Within r2SCAN, SrCu2SiS4 [P-42c] (remark: doubtful) is found to have an electron effective mass of 0.30 electron masses.
Within SCAN0, Ag$_{2}$GeS$_{3}$ [Cmc2$_{1}$] is found to have a calculated band gap of 2.55 eV. When it is measured, the band gap is 2.04 eV (powder, UV-vis diffuse reflectance).
Ba4AgAu2Bi [R-3m] was studied in HSE12s, where its density of states within about 0.4 eV of the Fermi level equals 0.514 states/eV per atom.
Within PBEsol, Cu2PtNiAl4 [Fmm2] is found to have a density of states within about 0.4 eV of the Fermi level of 0.244 states/eV per atom, a highest zone-centre vibration of the computed cell of 372.0 cm⁻¹ and an energy relative to the P4/mmm order of -10.68 meV/atom.
Within MACE-MPA-0 (machine-learned potential), GeSi7 [Cm] (+0.8% biaxial strain in the (010) plane) is found to have a volume of 21.0 Å³ per atom.
Within PBEsol, post-perovskite MgGeO$_{3}$ [Cmcm] is found to have a hole mass (harmonic mean over directions) of 1.690 m_e.
Within PBEsol, Ru$_{3}$Cu$_{7}$ [Cm] is found to have a density of states within about 0.2 eV of the Fermi level of 0.821 states/eV per atom.
Ti$_{2}$Ni$_{2}$SiGe [P2$_{1}$/m] (at 8 GPa) was studied in PET-OMat-S (machine-learned potential), where its volume equals 13.0 Å³ per atom.
Within SevenNet-l3i5+D3(BJ) (machine-learned potential), AuBi$_{3}$O$_{6}$ [P2/m] is found to have a bulk modulus of 78 GPa.
Within r2SCAN+D3(BJ), C$_{10}$H$_{20}$MgO$_{12}$ [P$\bar{1}$] (at 1 GPa) is found to have an electron effective mass of 2.01 electron masses.
Ta$_{4}$RhSi [I422] was studied in PBEsol, where its density equals 14.50 g/cm³, its mean distance to the nearest neighbour equals 2.619 Å, its lattice constant a equals 6.230 Å, its lattice constant c equals 5.046 Å and its mean distance from the Si site to its 10 nearest neighbours equals 2.638 Å.
FeRh$_{3}$Al$_{2}$ [P4/mmm] (-0.8% biaxial strain in the (001) plane) was studied in PET-OMat-S (machine-learned potential), where its volume equals 13.4 Å³ per atom.
ordered Hf0.5Ti0.5Ga2Al3 [I-42m] was studied in HSE06, where its volume equals 17.5 Å³ per atom.
Within PBEsol, CuAlSTe [P1] (remark: doubtful: it relaxed to a cell whose proportions differ from the given one's by over 8%) is found to have an energy relative to the I212121 order of 38.37 meV/atom.
Within HSE06, Zr$_{6}$FeCd$_{5}$ [Immm] is found to have a density of states within about 0.4 eV of the Fermi level of 0.436 states/eV per atom.
Ge4SnSTe4 [R-3m] (at 1 GPa) was studied in r2SCAN, where its change in volume equals -1.792 %.
Within PBEsol, ordered AlSb$_{0.5}$P$_{0.5}$ [I$\bar{4}$2d] is found to have a calculated band gap of 0.66 eV.
Within PBEsol, KLaSSe [R3m] is found to have a bulk modulus of 38 GPa.
CH3SnNO [Pnma] was studied in HSE06+D3(BJ) (remark: doubtful: it includes the strain energy of another functional's geometry), where its formation energy equals -0.11 eV per atom.
BaSrZn$_{2}$Sn$_{2}$ [P$\bar{3}$m1] was studied in rMS-RPBEl, where its density of states within about 0.2 eV of the Fermi level equals 0.260 states/eV per atom.
Within PBEsol, In3Ga4Sb4As3 [R3m] is found to have a volume of 28.5 Å³ per atom.
Within WC, VCrCo$_{6}$ [P$\bar{6}$m2] is found to have a density of states within about 0.2 eV of the Fermi level of 0.953 states/eV per atom.
Within MVS, Ca$_{2}$VO$_{4}$ [I4/mmm] is found to have a calculated band gap of 0.00 eV.
Within LDA, high-temperature cubic Ni$_{3}$Sn (at 8 GPa) is found to have a density of states within about 0.2 eV of the Fermi level of 0.663 states/eV per atom and a mean Fermi velocity of 4.864 10⁵ m/s.
Within LDA, Mg$_{2}$Sc$_{6}$O [Fm$\bar{3}$m] is found to have a density of states within about 0.2 eV of the Fermi level of 1.139 states/eV per atom.
Within evGW0@r2SCAN, trigonal Li$_{2}$ZrF$_{6}$ is found to have a calculated band gap of 11.79 eV.
NiPtSi$_{4}$ [P2$_{1}$2$_{1}$2] was studied in PBEsol, where its volume equals 14.6 Å³ per atom.
Within LDA, NiFe [R$\bar{3}$m] (remark: doubtful: it includes the strain energy of another functional's geometry) is found to have an energy relative to the P42/mmc structure of 38.82 meV/atom.
Within rVV10, C$_{23}$H$_{12}$F$_{3}$NO$_{6}$Se$_{4}$ [P$\bar{1}$] (on the lattice of C23H12F3NO6S4) is found to have a hole mass (harmonic mean over directions) of 2.652 m_e.
Within SevenNet-0 (machine-learned potential), Sc$_{4}$ZnCuGa$_{2}$ [P4/mmm] is found to have a lowest optical phonon at the zone centre (negative if imaginary) of 41.50 cm⁻¹.
chalcopyrite AgInSe2 [I-42d] (+2.4% uniaxial strain along [001], other dimensions held) was studied in B1WC, where its calculated band gap equals 0.85 eV. In the lab, unstrained AgInSe2 (I-42d) shows a band gap of 1.2 eV (powder, optical band gap).
Within PBEsol, AuCo$_{4}$NiSn$_{2}$ [Amm2] is found to have a magnetic moment of 0.42 μB per atom.